face-centered cubic Sn, (311) facet, 8.6 Å film by r2SCAN (remark: doubtful: the cells may differ in a second way, such as a distortion that only some of them made, so their differences needn't come from the stated change) -> E_surf 0.28 J/m2; vs observed: Sn (I41/amd): mean surface energy 0.685 J/m² (solid-vapour, at the melting point)
TiSiC2 (#156), C_i (q = 0), 36-atom cell, from the pure elements by PBE -> formation energy 1.92 eV
NiIBr (#160), atomically thin sheet, 1 layer by rev-vdW-DF2 (remark: doubtful) -> conduction band minimum below the vacuum level 4.97 eV
Pt2W (#71), Ta_W, 1 in 9 by PBE -> DOS within ~0.4 eV of EF 0.504 states/eV per atom
hausmannite (Mn3O4), Cd_Mn (site 1 of 2), 1 in 12 by r2SCAN (remark: not the ground state; doubtful: it includes the strain energy of another functional's geometry) -> substitution energy 1.53 eV
TaC (#186) by PBEsol -> DOS within ~0.4 eV of EF 0.355 states/eV per atom
Al4Cu (#87), (001) facet, 3.9 Å film by PBEsol -> E_vac − EF 4.36 eV
ZrHfN2 (#51) by MACE-MPA-0 (machine-learned potential) -> E_f -1.73 eV per atom
Sn2HfSe6 (#12), atomically thin sheet, 2 layers by HSE06@PBE -> computed bandgap energy 0.91 eV
hexagonal Gd2O3, (0001) facet, 17.9 Å film by PET-OMat-S (machine-learned potential) -> E_surf 0.70 J/m2
AlGa3O6 (#8), Al_Ga (q = 0) (site 1 of 3), 30-atom cell by HSE06@PBE -> computed widest band gap in the vicinity of the Fermi level 4.276 eV, computed E_gap (HOMO-LUMO) 4.276 eV; vs observed: Al0.5Ga1.5O3 (alloy, monoclinic beta, C2/m): band gap 5.15 eV (film, XPS energy loss onset)
Ni2PdCoFe6 (#99) by PBEsol -> E_f 0.03 eV per atom
Al3PN2 (#36), (110) facet, 10.1 Å film by PBE -> VBM depth below vacuum 5.62 eV
SnO2 (#152) by r2SCAN (remark: doubtful: it includes the strain energy of another functional's geometry) -> E_f -1.51 eV per atom; vs observed: SnO2 (tetragonal, P42/mnm): formation enthalpy -581 kJ/mol (293 K)
wurtzite AlN (#186), (10-10) facet, 13.5 Å film by PW91 -> conduction band minimum below the vacuum level 3.04 eV; vs observed: AlN (P63mc): electron affinity 1.9 eV
PdSeS (P21/c) by PBEsol -> mean atomic volume 20.2 Å^3/atom
spinel Cr2CdSe4 by PBEsol -> highest spin moment of any atom 2.820 μB
zinc-blende CdTe (F-43m) by PET-OMat-S (machine-learned potential) -> E_f -0.46 eV per atom; vs observed: formation enthalpy -0.499 eV/atom
SnGe2SeTe2 (#156), Cl_Se, 1 in 4 by PET-OMat-S (machine-learned potential) -> substitution energy -0.20 eV
Ni2KSe2 (#139), (100) facet, 7.8 Å film by BLYP -> E_surf 0.30 J/m2
HfGeO4 (#65), (100) facet, 13.1 Å film by optB88-vdW -> VBM depth below vacuum 8.00 eV
GeSnSi2O8 (#10) by rigid-ion Morse (force field) -> mean atomic volume 9.4 Å^3/atom
SnHfO4 (#30), (010) facet, 4.9 Å film by r2SCAN -> E_surf 2.04 J/m2
A-type Y2O3, (0001) facet, 5.9 Å film by LDA -> E_surf 1.13 J/m2; vs observed: Y2O3 (cubic, Ia-3): mean surface energy 1.66 J/m² (surface enthalpy)
CoFeB (#46), (010) facet, 7.5 Å film by PBE -> E_vac − EF 3.38 eV
Cr2ICl2Br3, atomically thin sheet by RPBE+U -> magnetic moment 0.75 μB/atom
VSe2 (#164), Vac_Se (q = 0), 24-atom cell, V-rich by PBE+D3(BJ) -> formation energy 1.26 eV
AlGa5Sb3P3 (#8) by PBE+D3(BJ) (remark: doubtful: it includes the strain energy of another functional's geometry) -> E_f -0.22 eV per atom
Ti3HfSi8 (#38), V_Si (q = 0) (next to 2 Hf, 4 Si and 2 Ti), 36-atom cell, from the pure elements by PBEsol -> formation energy 1.53 eV
InCl (#63), (100) facet, 6.4 Å film by r2SCAN -> conduction band minimum below the vacuum level 3.30 eV
4H diamond (C), (0001) facet, 16.5 Å film, hydrogen-capped by PBEsol -> surface energy γ relative to the bulk crystal and gas-phase H2 -0.994 J/m2
Fe5PtNi4 (P2/m) by EAM (force field) -> K0 149 GPa